DFT results

| Compound | Symmetry | System | Method | Remark | Electron affinity χ [eV] | measured |
|---|---|---|---|---|---|---|
| gamma-InSe | No. 160 | two-dimensional crystal, 2-layer stack | DFT-LDA | - | 5.01 | InSe (layered, R3m): electron affinity 4.45 eV (few layers) |
| TaC(1 1 0) slab | No. 216 | d_slab = 6.7 Å | DFT-LDA | - | 4.44 | - |
| As3P(10-11) slab | No. 166 | d_slab = 5.4 Å | SCAN | - | 4.03 | - |
| AlGaO3 | - | (0001)-oriented film, with a thickness of about 9 Å | BLYP | - | 2.91 | - |
| ordered PdTe0.5Se1.5(1 0 0) slab | No. 4 | d_slab = 18.2 Å | DFT (PBE) | - | 4.26 | - |
| PbGeAs2 | Cm | sheet, 2 layers | r2SCAN meta-GGA | - | 4.56 | - |
| CrOBr | No. 59 | two-dimensional crystal, 1-layer | DFT-LDA | - | 4.88 | - |
| LiP5(1 0 0) slab | No. 33 | d_slab = 10.5 Å | DFT (PBE) | - | 3.92 | - |
| Bi6Te6SeS2 | - | two-dimensional crystal | HSE06 hybrid DFT | - | 4.38 | - |
| tetragonal PbO | - | two-dimensional crystal, 2-layer stack | HSE06@PBE | - | 2.03 | - |
| Bi2Te3 | - | sheet | HSE06 hybrid DFT | - | 4.43 | - |
| Si(1 1 0) slab | - | 17.4-Å-thick slab passivated with hydrogen | HSE06 hybrid DFT | - | 3.54 | - |
| rhombohedral Bi(0001) slab | No. 166 | d_slab = 3.9 Å | PBEsol+SOC | - | 3.98 | - |
| ZnO(10-10) slab | - | d_slab = 5.7 Å | DFT (PBEsol) | - | 4.33 | electron affinity 4.6 eV ((10-10) face) |
| ordered InP0.5As0.5(1 1 0) slab | No. 122 | d_slab = 6.3 Å | DFT (PBEsol) | - | 4.64 | - |
| Ga2O3 | - | (0001) film, about 9 Å thick, with Sc for the outermost Ga | DFT (PBE) | - | 1.39 | - |
| Sr2SeS | P4/mmm | (110) surface, 15.5 Å film | HSE06@PBE | - | 1.83 | - |
| AlLiS2(11-20) slab | No. 160 | d_slab = 5.7 Å | PBE+D3(BJ) | - | 4.20 | - |
| SnBaF4 | No. 129 | two-dimensional crystal, 2-layer stack | PBE0@PBE | - | 1.59 | - |
| CdHgS2 | P3m1 | (11-20) surface, 8.4 Å film | RPBE | - | 4.48 | - |
| Ge3SSeTe(0 1 0) slab | No. 8 | d_slab = 5.9 Å | DFT (PBEsol) | - | 4.27 | - |
| InN(10-10) slab | - | d_slab = 12.4 Å | DFT (PBEsol) | - | 4.90 | InN (P63mc): electron affinity 5.8 eV (approximate value) |
| InTlI2 | - | two-dimensional crystal | DFT-LDA | doubtful | 2.87 | - |
| GaInSSe | No. 160 | two-dimensional crystal, 1-layer | PBE0@PBE | - | 3.85 | - |
| ZnHgBeTe3(0 1 0) slab | No. 8 | d_slab = 6.4 Å | HSE06@PBE | - | 3.36 | - |
| GaBP2 | R3m | (11-20) surface, 3.5 Å film | HSE06@PBE | - | 3.78 | - |
| ZrSeTe | No. 160 | two-dimensional crystal, 2-layer stack | rSCAN | - | 5.33 | - |
| BiSbS3 | No. 12 | two-dimensional crystal, 1-layer | PBE+D3(BJ) | - | 4.86 | - |
| In4TeSeS2 | No. 8 | two-dimensional crystal, 1-layer | r2SCAN+D3(BJ) | doubtful | 4.05 | - |
| 3R-WS2 | No. 160 | two-dimensional crystal, 5-layer stack | DFT (PBE) | doubtful | 3.89 | - |
| InGaS3 | R3c | (11-20) surface, 6.4 Å film | DFT (PBEsol) | - | 5.08 | - |
| AlGaInP3(0 1 0) slab | No. 8 | d_slab = 5.9 Å | HSE06@PBE | - | 4.62 | - |